When tetragonal Ca3ZnIn4N4 [I4mm, tetragonal] is calculated with DFT-PBEsol (remark: doubtful), the mean density of states in a window of roughly ±0.4 eV centred on E_F is 0.121 states/eV per atom.

We ran DFT-r2SCAN on a (0001)-oriented hexagonal Au3Ag surface [P63/mmc, hexagonal] (thickness t = 7.2 Å) and found that its mean density of states in a window of roughly ±0.2 eV centred on E_F is 0.398 states/eV per atom.

When monoclinic Y6CoNiTe2 [Pm, monoclinic] is calculated with MACE-MPA-0 (machine-learned potential), the mean atomic volume is 26.2 Å3/atom.

When triclinic In3GaSe4Te4 [P1, triclinic] is calculated with PET-MAD-S 1.6+D3(BJ) (machine-learned potential), the mean atomic volume is 29.6 Å3/atom.

When a (001)-oriented tetragonal Mg4VO5 surface [I4/m, tetragonal] (thickness t = 8.5 Å) is calculated with N12-SX (remark: not the ground state), the IP is 2.52 eV.

When Ag [Im-3m] is calculated with PET-OMat-S (machine-learned potential), the mean atomic volume is 17.9 Å3/atom. As measured, Ag (Fm-3m) has a volume of 17.05 Å³/atom (293 K, diffraction).

We ran BLYP on a (001) film of VP4 (about 8 Å thick, with Sb for the outermost P) (remark: doubtful: this method may have relaxed the cell to another structure than the given one) and found that its mean density of states in a window of roughly ±0.2 eV centred on E_F is 0.560 states/eV per atom.

When a (10-10)-oriented trigonal Rb2KRhCl6 surface [P-3m1, trigonal] (thickness t = 12.1 Å) is calculated with DFT-r2SCAN, the E_surf is 0.11 J/m2.

We ran DFT (LDA) on monoclinic MgZn7SSe7 [Cm, monoclinic] and found that its theoretical largest spacing between adjacent energy levels near the Fermi level is 1.290 eV and its theoretical E_LUMO − E_HOMO is 1.290 eV.

When rhombohedral Na2HfI6 [R-3, rhombohedral] is calculated with DFT (LDA) (remark: doubtful: it includes the strain energy of another functional's geometry), the heat of formation is -1.40 eV/atom.

We ran DFT-HSE06 on tetragonal CoSn4 [I41/acd, tetragonal] and found that its mean density of states in a window of roughly ±0.4 eV centred on E_F is 0.350 states/eV per atom.

When a (010)-oriented monoclinic Cu2HgGeSTe3 surface [Cm, monoclinic] (thickness t = 8.5 Å) is calculated with DFT-HSE06, the IP is 5.57 eV.

We ran DFT-HSE06 on monoclinic Mg6SeS5 [Pm, monoclinic] and found that its heat of formation is -1.53 eV/atom.

When a neutral Sb vacancy in trigonal CaZnSbH [P3m1, trigonal] (36 atoms per supercell) is calculated with DFT-r2SCAN, the average outward breathing displacement of the defect's nearest neighbours is -0.891 Å and the maximum change in position of a host atom is 0.891 Å.

We ran DD-PBE0 on a neutral O vacancy (site 8 of 8) in triclinic LuAlNb2O8 [P1, triclinic] (36 atoms per supercell) and found that its theoretical largest spacing between adjacent energy levels near the Fermi level is 3.017 eV and its theoretical E_LUMO − E_HOMO is 2.602 eV.

When a sheet of HfTaSe [P4/nmm] (1 layer) is calculated with r²SCAN+rVV10 (remark: doubtful), the mean density of states in a window of roughly ±0.2 eV centred on E_F is 0.610 states/eV per atom.